According to r2SCAN+SOC, CuAsSe (P3̄m1, No. 164) has a cell volume per atom of 21.5 Å³ per atom. In experiments on CuAsSe (Pbcn), the volume is 21.29 Å³/atom (diffraction).

At the LDA level, CuAg₂C₃N₃S₃ (Cm, No. 8) (under biaxial strain of +3.6% in the (001) plane) shows a cell volume per atom of 20.0 Å³ per atom.

According to optB86b-vdW, Al₂Ir (Pmmm, No. 47) has a cell volume per atom of 14.3 Å³ per atom.

According to LAK, Cd3SnSe4 (Pm-3m) has a cell volume per atom of 25.4 Å³ per atom.

According to r2SCAN+SOC, Cu₂In (C2/c, No. 15) (under biaxial strain of +2.4% in the (010) plane) has a cell volume per atom of 15.1 Å³ per atom.

At the PBEsol+SOC level, Ba₂ZnCd (Fm3̄m, No. 225) shows a cell volume per atom of 33.8 Å³ per atom.

According to r2SCAN+D4, LaInO3 (R-3c) has a cell volume per atom of 14.0 Å³ per atom. Measurements on LaInO3 (Pnma) find a volume of 13.97 Å³/atom (295 K, diffraction).

At the SevenNet-l3i5 (machine-learned potential) level, LaYAl2 (Amm2) shows a cell volume per atom of 27.5 Å³ per atom.

According to r²SCAN, WPt4 (I4/m) has a cell volume per atom of 15.2 Å³ per atom.

At the r²SCAN level, Hf4AlN2Te (P-6m2) shows a cell volume per atom of 16.3 Å³ per atom.

At the PET-OMat-S (machine-learned potential) level, AuCuGa₄ (P4/mmm, No. 123) shows a cell volume per atom of 18.1 Å³ per atom.

At the HSE level, Ti₄Mg₃ (P6/mmm, No. 191) shows a cell volume per atom of 18.5 Å³ per atom.